First-principles data

Q: What does PET-OMAD-S (machine-learned potential) give for cubic BiNa3Se4 (I-43m, no. 217)?
A: The polycrystalline shear modulus in the Voigt-Reuss-Hill approximation is 7.18 GPa, the Young's modulus E in the Hill approximation is 19.49 GPa, the elastic stiffness constant C11 is 34.45 GPa, the elastic stiffness constant C12 is 16.80 GPa, the elastic stiffness constant C44 is 6.26 GPa and the Poisson's ratio from the Hill-averaged bulk and shear moduli is 0.357.

Q: What does GFN1-xTB (tight binding) give for orthorhombic ordered InP0.4As0.6 (Imm2, no. 44)?
A: The polycrystalline shear modulus in the Voigt-Reuss-Hill approximation is 18.39 GPa, the Young's modulus E in the Hill approximation is 49.91 GPa, the Poisson's ratio from the Hill-averaged bulk and shear moduli is 0.357, the empirically estimated Vickers hardness is 2.777 GPa, the polycrystalline longitudinal elastic wave velocity vl is 3.983 km/s and the polycrystalline transverse sound velocity is 1.878 km/s.

Task: estimate the EAM (force field) result for tetragonal PdFe4 (I4/mmm, no. 139).
Answer: polycrystalline shear modulus in the Voigt-Reuss-Hill approximation 69.59 GPa and Young's modulus E in the Hill approximation 184.1 GPa

Task: estimate the PET-OMat-S (machine-learned potential) result for rhombohedral Sn5S2Se2Te (R-3m, no. 166).
Answer: polycrystalline shear modulus in the Voigt-Reuss-Hill approximation 22.22 GPa, Young's modulus E in the Hill approximation 57.79 GPa, elastic stiffness constant C11 77.08 GPa, elastic stiffness constant C12 28.85 GPa, elastic stiffness constant C13 40.05 GPa and elastic stiffness constant C33 62.51 GPa

Q: What does PET-OMat-S (machine-learned potential) give for monoclinic Sc3Y2N5 (C2/m, no. 12)?
A: The polycrystalline shear modulus in the Voigt-Reuss-Hill approximation is 129.6 GPa and the Young's modulus E in the Hill approximation is 310.0 GPa.

Task: estimate the LDA result for trigonal ZrSSe (P3m1, no. 156).
Answer: polycrystalline shear modulus in the Voigt-Reuss-Hill approximation 27.73 GPa, Young's modulus E in the Hill approximation 67.43 GPa, elastic stiffness constant C11 129.7 GPa, elastic stiffness constant C12 26.89 GPa and elastic stiffness constant C13 9.22 GPa

Task: estimate the PET-OMat-S (machine-learned potential) result for tetragonal Al2RhRu (P4/mmm, no. 123).
Answer: polycrystalline shear modulus in the Voigt-Reuss-Hill approximation 110.7 GPa, Young's modulus E in the Hill approximation 279.2 GPa, elastic stiffness constant C11 343.3 GPa, elastic stiffness constant C12 115.5 GPa, elastic stiffness constant C13 127.0 GPa and elastic stiffness constant C33 326.6 GPa

Q: What does PET-OMAD-S (machine-learned potential) give for monoclinic ordered Sc0.6Al0.4N (C2/m, no. 12)?
A: The polycrystalline shear modulus in the Voigt-Reuss-Hill approximation is 157.2 GPa and the Young's modulus E in the Hill approximation is 378.6 GPa.

Q: What does PET-MAD-S 1.6+D3(BJ) (machine-learned potential) give for GaAl4P5 (Imm2)?
A: The polycrystalline shear modulus in the Voigt-Reuss-Hill approximation is 48.64 GPa and the Young's modulus E in the Hill approximation is 121.9 GPa.

Task: estimate the PET-OMAD-S (machine-learned potential) result for tetragonal NbAg2KS4 (I-42m, no. 121) (remark: doubtful: it relaxed to a cell whose proportions differ from the given one's by over 8%).
Answer: polycrystalline shear modulus in the Voigt-Reuss-Hill approximation 8.05 GPa, Young's modulus E in the Hill approximation 22.48 GPa, elastic stiffness constant C11 66.44 GPa, elastic stiffness constant C12 54.56 GPa, elastic stiffness constant C13 33.08 GPa and elastic stiffness constant C33 28.54 GPa

Task: estimate the SevenNet-0+D3(BJ) (machine-learned potential) result for tetragonal ordered Hf0.25Zr0.75S2 (I-42m, no. 121).
Answer: polycrystalline shear modulus in the Voigt-Reuss-Hill approximation 15.42 GPa, Young's modulus E in the Hill approximation 43.63 GPa, elastic stiffness constant C11 191.1 GPa, elastic stiffness constant C12 87.60 GPa, elastic stiffness constant C13 56.03 GPa and elastic stiffness constant C33 80.44 GPa

Q: What does SevenNet-0 (machine-learned potential) give for orthorhombic TiSnPb2O6 (Amm2, no. 38)?
A: The polycrystalline shear modulus in the Voigt-Reuss-Hill approximation is 31.62 GPa, the Young's modulus E in the Hill approximation is 81.44 GPa, the Poisson's ratio from the Hill-averaged bulk and shear moduli is 0.288, the polycrystalline longitudinal elastic wave velocity vl is 3.779 km/s, the polycrystalline transverse sound velocity is 2.063 km/s and the θD from the mean sound velocity is 277.0 K.

Task: estimate the PBE result for B3 aluminum antimonide.
Answer: polycrystalline shear modulus in the Voigt-Reuss-Hill approximation 29.06 GPa, Young's modulus E in the Hill approximation 72.94 GPa, elastic stiffness constant C11 76.92 GPa, elastic stiffness constant C12 35.96 GPa and elastic stiffness constant C44 36.74 GPa
As measured, it has a shear modulus of 31.9 GPa, a Young's modulus of 79.4 GPa (zincblende, isotropic polycrystal average), a C11 of 87.69 GPa (zinc blende, 300 K), a C12 of 44.2 GPa (single crystal, 298 K, adiabatic) and a C44 of 40.76 GPa (zinc blende, 300 K).

Task: estimate the PET-OMat-S (machine-learned potential) result for orthorhombic TiZnH6 (Imma, no. 74) (remark: doubtful: it relaxed to a cell whose proportions differ from the given one's by over 8%).
Answer: polycrystalline shear modulus in the Voigt-Reuss-Hill approximation 13.01 GPa, Young's modulus E in the Hill approximation 34.62 GPa, Poisson's ratio from the Hill-averaged bulk and shear moduli 0.330, polycrystalline longitudinal elastic wave velocity vl 4.365 km/s, polycrystalline transverse sound velocity 2.197 km/s and θD from the mean sound velocity 350.2 K

Q: What does GFN1-xTB (tight binding) give for h-boron nitride (P63/mmc, no. 194)?
A: The polycrystalline shear modulus in the Voigt-Reuss-Hill approximation is 79.67 GPa, the Young's modulus E in the Hill approximation is 197.6 GPa, the elastic stiffness constant C11 is 843.5 GPa, the elastic stiffness constant C12 is 240.0 GPa and the elastic stiffness constant C13 is 1.30 GPa.
In experiments on it, the Young's modulus is 85.5 GPa (hexagonal, ceramic, 298 K, hot-pressed, parallel to pressing direction), the C11 is 811 GPa (hexagonal layered, inelastic x-ray scattering) and the C12 is 169 GPa (single crystal, 300 K). In experiments on BN (zincblende, F-43m), the shear modulus is 399 GPa (single crystal, Brillouin scattering).

Task: estimate the GFN1-xTB (tight binding) result for monoclinic Ga2In2N3As (Pm, no. 6).
Answer: polycrystalline shear modulus in the Voigt-Reuss-Hill approximation 28.06 GPa, Young's modulus E in the Hill approximation 75.00 GPa, Poisson's ratio from the Hill-averaged bulk and shear moduli 0.337, empirically estimated Vickers hardness 4.237 GPa, polycrystalline longitudinal elastic wave velocity vl 4.376 km/s and polycrystalline transverse sound velocity 2.172 km/s

Task: estimate the PBE result for rhombohedral bismuth nickelate (R3c, no. 161).
Answer: polycrystalline shear modulus in the Voigt-Reuss-Hill approximation 55.29 GPa, Young's modulus E in the Hill approximation 144.3 GPa, elastic stiffness constant C11 224.4 GPa, elastic stiffness constant C12 124.0 GPa, elastic stiffness constant C13 75.59 GPa and elastic stiffness constant C33 151.7 GPa

Q: What does PET-OMAD-S (machine-learned potential) give for CsBa2Br5 (I4/mcm)?
A: The polycrystalline shear modulus in the Voigt-Reuss-Hill approximation is 8.32 GPa, the Young's modulus E in the Hill approximation is 20.69 GPa, the elastic stiffness constant C11 is 35.00 GPa, the elastic stiffness constant C12 is 13.57 GPa, the elastic stiffness constant C13 is 6.17 GPa and the elastic stiffness constant C33 is 14.27 GPa.

Task: estimate the PET-OMAD-S (machine-learned potential) result for monoclinic Cu4AgAs3S4 (Pm, no. 6).
Answer: polycrystalline shear modulus in the Voigt-Reuss-Hill approximation 18.76 GPa and Young's modulus E in the Hill approximation 51.57 GPa

Q: What does SevenNet-l3i5 (machine-learned potential) give for orthorhombic ordered Mg0.5Zn0.5Br2 (Cmmm, no. 65) (remark: doubtful: the cell is unstable against strain in DFT)?
A: The polycrystalline shear modulus in the Voigt-Reuss-Hill approximation is 9.87 GPa and the Young's modulus E in the Hill approximation is 25.82 GPa.

Q: What does SevenNet-0+D3(BJ) (machine-learned potential) give for cubic HfZn2O4 (Fd-3m, no. 227)?
A: The polycrystalline shear modulus in the Voigt-Reuss-Hill approximation is 42.28 GPa, the Young's modulus E in the Hill approximation is 116.8 GPa, the elastic stiffness constant C11 is 198.0 GPa, the elastic stiffness constant C12 is 147.9 GPa and the elastic stiffness constant C44 is 60.03 GPa.

Task: estimate the SevenNet-0+D3(BJ) (machine-learned potential) result for orthorhombic yttrium orthoaluminate (Imma, no. 74).
Answer: polycrystalline shear modulus in the Voigt-Reuss-Hill approximation 89.62 GPa, Young's modulus E in the Hill approximation 232.5 GPa, E − E(R-3c) -2.89 meV atom⁻¹, Poisson's ratio from the Hill-averaged bulk and shear moduli 0.297, polycrystalline longitudinal elastic wave velocity vl 7.634 km/s and polycrystalline transverse sound velocity 4.101 km/s
Measurements on YAlO3 (Pnma) find a longitudinal speed of sound of 8.127 km/s (isotropic value from measured K). Measurements on YAlO3 (perovskite structure, Pnma) find a transverse speed of sound of 4.57 km/s (polycrystal).

Q: What does MACE-MPA-0 (machine-learned potential) give for hexagonal Sc5InN6 (P-6m2, no. 187)?
A: The polycrystalline shear modulus in the Voigt-Reuss-Hill approximation is 71.52 GPa, the Young's modulus E in the Hill approximation is 186.3 GPa, the Poisson's ratio from the Hill-averaged bulk and shear moduli is 0.303, the polycrystalline longitudinal elastic wave velocity vl is 7.670 km/s, the polycrystalline transverse sound velocity is 4.080 km/s and the θD from the mean sound velocity is 568.0 K.

Task: estimate the CHGNet 0.3.0 (machine-learned potential) result for face-centered cubic iridium.
Answer: polycrystalline shear modulus in the Voigt-Reuss-Hill approximation 76.31 GPa, Young's modulus E in the Hill approximation 213.4 GPa, elastic stiffness constant C11 432.3 GPa, elastic stiffness constant C12 309.6 GPa, elastic stiffness constant C44 88.30 GPa and Poisson's ratio from the Hill-averaged bulk and shear moduli 0.399
In the lab, it shows a shear modulus of 210 GPa (fcc, 298 K, annealed), a Young's modulus of 538 GPa (fcc, 298 K), a C11 of 600 GPa (single crystal, 294 K), a C12 of 242 GPa (single crystal, 300 K), a C44 of 256 GPa (single crystal, 300 K) and a Poisson's ratio of 0.26.

Q: What does EAM (force field) give for orthorhombic W5Ta3 (Pmmm, no. 47)?
A: The polycrystalline shear modulus in the Voigt-Reuss-Hill approximation is 116.6 GPa, the Young's modulus E in the Hill approximation is 304.6 GPa, the Poisson's ratio from the Hill-averaged bulk and shear moduli is 0.306, the polycrystalline longitudinal elastic wave velocity vl is 4.764 km/s, the polycrystalline transverse sound velocity is 2.520 km/s and the θD from the mean sound velocity is 329.3 K.

Task: estimate the PET-OMat-S+D3(BJ) (machine-learned potential) result for Cd5S2Se2Te (R3m).
Answer: polycrystalline shear modulus in the Voigt-Reuss-Hill approximation 13.37 GPa, Young's modulus E in the Hill approximation 36.82 GPa, elastic stiffness constant C11 69.11 GPa, elastic stiffness constant C12 41.66 GPa, elastic stiffness constant C13 36.98 GPa and elastic stiffness constant C33 80.16 GPa

Q: What does PBEsol give for rutile HfO2 (P42/mnm)?
A: The polycrystalline shear modulus in the Voigt-Reuss-Hill approximation is 106.6 GPa, the Young's modulus E in the Hill approximation is 276.9 GPa, the elastic stiffness constant C11 is 284.1 GPa, the elastic stiffness constant C12 is 201.7 GPa and the elastic stiffness constant C13 is 157.6 GPa.
In experiments on HfO2 (P21/c), the shear modulus is 109.2 GPa (powder, sonic resonance at room temperature). In experiments on HfO2 (monoclinic, P21/c), the Young's modulus is 240 GPa (298 K).

Task: estimate the PET-OMat-S (machine-learned potential) result for rhombohedral TiCdN2 (R-3m, no. 166).
Answer: polycrystalline shear modulus in the Voigt-Reuss-Hill approximation 63.30 GPa, Young's modulus E in the Hill approximation 170.3 GPa, elastic stiffness constant C11 360.8 GPa, elastic stiffness constant C12 127.9 GPa, elastic stiffness constant C13 99.00 GPa and elastic stiffness constant C33 293.5 GPa

Task: estimate the MACE-MPA-0 (machine-learned potential) result for MnNiF4 (Cmmm).
Answer: polycrystalline shear modulus in the Voigt-Reuss-Hill approximation 39.27 GPa and Young's modulus E in the Hill approximation 104.5 GPa

Task: estimate the SevenNet-l3i5 (machine-learned potential) result for LaTiBiO6 (P312).
Answer: polycrystalline shear modulus in the Voigt-Reuss-Hill approximation 42.60 GPa, Young's modulus E in the Hill approximation 114.0 GPa, elastic stiffness constant C11 210.1 GPa, elastic stiffness constant C12 118.9 GPa, elastic stiffness constant C13 81.39 GPa and elastic stiffness constant C33 126.9 GPa

Task: estimate the SevenNet-0 (machine-learned potential) result for rhombohedral ZrFeO3 (R3c, no. 161).
Answer: polycrystalline shear modulus in the Voigt-Reuss-Hill approximation 44.59 GPa, Young's modulus E in the Hill approximation 120.6 GPa, elastic stiffness constant C11 210.2 GPa, elastic stiffness constant C12 119.0 GPa, elastic stiffness constant C13 102.1 GPa and elastic stiffness constant C33 169.7 GPa

Task: estimate the PBEsol result for hexagonal cadmium telluride (P6422, no. 181).
Answer: polycrystalline shear modulus in the Voigt-Reuss-Hill approximation 17.34 GPa, Young's modulus E in the Hill approximation 46.36 GPa, Poisson's ratio from the Hill-averaged bulk and shear moduli 0.337, polycrystalline longitudinal elastic wave velocity vl 3.276 km/s, polycrystalline transverse sound velocity 1.626 km/s and θD from the mean sound velocity 174.1 K
In experiments on CdTe (F-43m), the shear modulus is 14.2 GPa, the Young's modulus is 38.4 GPa, the Poisson's ratio is 0.4, the longitudinal speed of sound is 3.08 km/s and the Debye temperature is 160 K (calorimetric, limit T to 0 K). In experiments on CdTe (zincblende, F-43m), the transverse speed of sound is 1.7 km/s (300 K).